First-principles data

Task: estimate the r²SCAN+rVV10 result for YAg2BiSe4 (Cmm2, no. 35).
Answer: cell volume per atom 25.0 A^3/atom

Task: estimate the r²SCAN+U result for MoReCl7 (P1, no. 1).
Answer: cell volume per atom 25.9 A^3/atom

Task: estimate the r2SCAN meta-GGA result for Cu2WO6 (P4_2/mnm, no. 136).
Answer: cell volume per atom 10.2 A^3/atom

Task: estimate the r2SCAN meta-GGA result for Li2Sc2CS2 (R-3m, no. 166).
Answer: cell volume per atom 14.8 A^3/atom

Q: What does r2SCAN meta-GGA give for ScCo3B2 (P6/mmm, no. 191)?
A: The cell volume per atom is 10.1 A^3/atom.
When ScCo3B2 (P6/mmm) is measured, the volume is 10.27 Å³/atom (diffraction).

Task: estimate the r²SCAN+rVV10 result for MoCl3 (R-3, no. 148).
Answer: cell volume per atom 23.1 A^3/atom
As measured, MoCl3 (C2/c) has a volume of 22.32 Å³/atom (diffraction).

Task: estimate the r2SCAN meta-GGA result for TlFeS2 (I-4m2, no. 119).
Answer: cell volume per atom 22.7 A^3/atom
Experimentally, TlFeS2 (C2/m) has a volume of 23.69 Å³/atom (diffraction).

Q: What does r²SCAN+rVV10 give for Mg3SbAs (Pnma, no. 62)?
A: The cell volume per atom is 26.2 A^3/atom.

Task: estimate the r²SCAN+rVV10 result for RbPaS3 (Pm-3m).
Answer: cell volume per atom 28.7 A^3/atom

Q: What does r2SCAN meta-GGA give for KNdO2 (R-3m, no. 166)?
A: The cell volume per atom is 17.7 A^3/atom.

Task: estimate the r²SCAN+rVV10 result for ReO2Cl2 (C2/m, no. 12).
Answer: cell volume per atom 18.9 A^3/atom

Task: estimate the r²SCAN+U result for Ba4Fe2O7 (C2/m).
Answer: cell volume per atom 16.5 A^3/atom

Task: estimate the r2SCAN meta-GGA result for RbLi6Se3 (R-3m).
Answer: cell volume per atom 23.7 A^3/atom

Task: estimate the r2SCAN meta-GGA result for Na3Ag2Cu(CN)6 (C2/m, no. 12).
Answer: cell volume per atom 16.8 A^3/atom

Q: What does r²SCAN+U give for Sr2FeRuO6 (P4/mbm, no. 127)?
A: The cell volume per atom is 12.1 A^3/atom.

Task: estimate the r²SCAN+rVV10 result for RbAuI3 (I4/mmm).
Answer: cell volume per atom 39.7 A^3/atom
In the lab, RbAuI3 (C2/m) shows a volume of 40.85 Å³/atom (295 K, diffraction).

Task: estimate the r2SCAN meta-GGA result for ordered Ba0.5Sr1.5PBr (Cm, no. 8).
Answer: cell volume per atom 33.4 A^3/atom

Task: estimate the r²SCAN+D3 result for MgF2·5H2O (Pbcn, no. 60).
Answer: cell volume per atom 8.2 A^3/atom

Task: estimate the r2SCAN meta-GGA result for SrMn2Sb2 (I41md).
Answer: cell volume per atom 28.4 A^3/atom

Q: What does HSE06 hybrid DFT give for Li3Mn2SnAs (P4mm, no. 99)?
A: The cell volume per atom is 18.2 A^3/atom.

Task: estimate the r2SCAN meta-GGA result for NiCrF6 (R-3).
Answer: cell volume per atom 11.4 A^3/atom

Task: estimate the DFT (PBE) result for KFeH3 (P6_3/mmc, no. 194).
Answer: cell volume per atom 13.3 A^3/atom

Q: What does HSE06 hybrid DFT give for Rb2SiF6 (P-3m1)?
A: The cell volume per atom is 15.8 A^3/atom.

Task: estimate the r2SCAN meta-GGA result for BaCuSi2O6 (Fmmm).
Answer: cell volume per atom 15.4 A^3/atom
Experimentally, BaCuSi2O6 (I41/acd) has a volume of 14.07 Å³/atom (293 K, diffraction).